First-principles data

HfTi2C2N (P-3m1) by PET-OMat-S (machine-learned potential) (remark: without LO-TO splitting) -> maximum zone-center phonon frequency (no LO-TO splitting) 664 1/cm
wurtzite boron phosphide, +2% [0001] uniaxial strain by DFT (PBEsol) -> calculated electronic band gap 0.8 eV [experiment: unstrained BP (F-43m): band gap = 2.0 eV (298 K)]
wurtzite zinc oxide (P6_3mc), P = 4 GPa by DFT (PBE) -> calculated electronic band gap 0.8 eV [experiment: ZnO (wurtzite, P63mc) at ambient pressure: band gap = 3.4 eV (300 K)]
A15 Mo3Ga (Pm-3n) by r2SCAN meta-GGA -> ΔEf -0.2 eV per atom [experiment: formation enthalpy = -66.4 kJ/mol (powder, high-temperature direct synthesis calorimetry)]
antiperovskite Sr3NSb (Pm-3m), P = 2 GPa by DFT (PBEsol) (remark: without LO-TO splitting) -> maximum zone-center phonon frequency (no LO-TO splitting) 251 1/cm
rock salt lanthanum monotelluride (Fm-3m) by DFT (PBEsol) -> mean free path of electrons at room temperature 5.993 nm
ordered Ta0.5Nb0.5C (P-6m2) by r2SCAN+SOC -> DOS within ~0.2 eV of EF 0.414 states/eV per atom, average electron speed at the Fermi level 6.315 10⁵ m/s
NbO (niobium monoxide) (Pm-3m), P = 6 GPa by DFT-LDA -> calculated electronic band gap 0.0 eV [experiment: NbO (NaCl type, Pm-3m) at ambient pressure: band gap = 0 eV (a metal, no gap)]